First-principles data

formula, space group, case, measured, functional, remark, result
Al2Mo, "P6422, no. 181", -, -, MACE-MPA-0 (machine-learned potential), -, lowest Γ-point phonon frequency excluding acoustic modes (imaginary reported as negative) -53.79 cm⁻¹
Pd2La, "Fd-3m, no. 227", -, -, PBEsol, doubtful: two programs disagree under PBEsol, formation energy from the elements -0.8 eV atom⁻¹
Cu7Li3, "C2/m, no. 12", -, -, PET-MAD-S 1.6 (machine-learned potential), -, volume per atom 12 Å3/atom
Ir3ZrY2, "P4/mmm, no. 123", "(001) biaxial strain, ε_∥ = +2%, ε_⊥ = 0", -, PET-MAD-S 1.6 (machine-learned potential), -, strain-induced change in total energy 13.85 meV per atom; average of the two in-plane principal stresses (tension taken as positive) 5.542 GPa
Cr2B, I4/mcm, -, volume = 9.67 Å³/atom (diffraction), r2SCAN-L, -, volume per atom 9 Å3/atom
TaNbPb2O6, "P4/mmm, no. 123", pressurized to 4 GPa, -, HSE06, -, electronic density of states near the Fermi level (within about 0.2 eV) 0.274 states/eV per atom
Rh3Mn2Ge, "P-3m1, no. 164", pressurized to 6 GPa, -, PBEsol, -, length of lattice vector a 4.199 Å; unit-cell edge length c 5.154 Å; theoretical density 10.37 g cm⁻³; average nearest-neighbor distance 2.565 Å; minimum distance from Rh to its nearest neighbors 2.563 Å; d_max from Rh to its first coordination shell 2.587 Å
tetragonal TiBaO3, -, -, volume = 12.85 Å³/atom (diffraction), HSE06, -, volume per atom 13 Å3/atom